First-principles data

Ni3PtSi4 in R3 was studied in DFT (PBEsol), where its N(E) within ~0.2 eV of EF equals 0.388 states/eV per atom. A sheet of HfS2 was studied in DFT (PBEsol), where its orientationally averaged effective hole mass (harmonic average) equals 0.242 m_e. sphalerite-type CdTe was studied in DFT (r2SCAN), where its K0 equals 41 GPa. As measured, it has a bulk modulus of 42.4 GPa. Within DFT (r2SCAN), B6Ba in Pm-3m is found to have an isotropic shear modulus μ (Hill approximation) of 138.8 GPa, an E_VRH of 318.0 GPa, a C11 of 394.8 GPa, a C12 of 26.69 GPa, a C44 of 114.8 GPa and a νH of 0.145. Experiment gives it a Young's modulus of 385 GPa (CaB6 type). GeHfO2S in P4/mmm was studied in SevenNet-0 (machine-learned potential), where its K0 equals 133 GPa. Within GFN1-xTB (tight binding), IrO8Ru3 in Cmmm is found to have a K0 of 172 GPa. Within PBE+D3(BJ), ReSSe in P63mc is found to have a mean atomic volume of 17.8 Å³ per atom. Within DFT (PBE), Al4GaN6Sc in P3m1 is found to have a mean atomic volume of 11.5 Å³ per atom.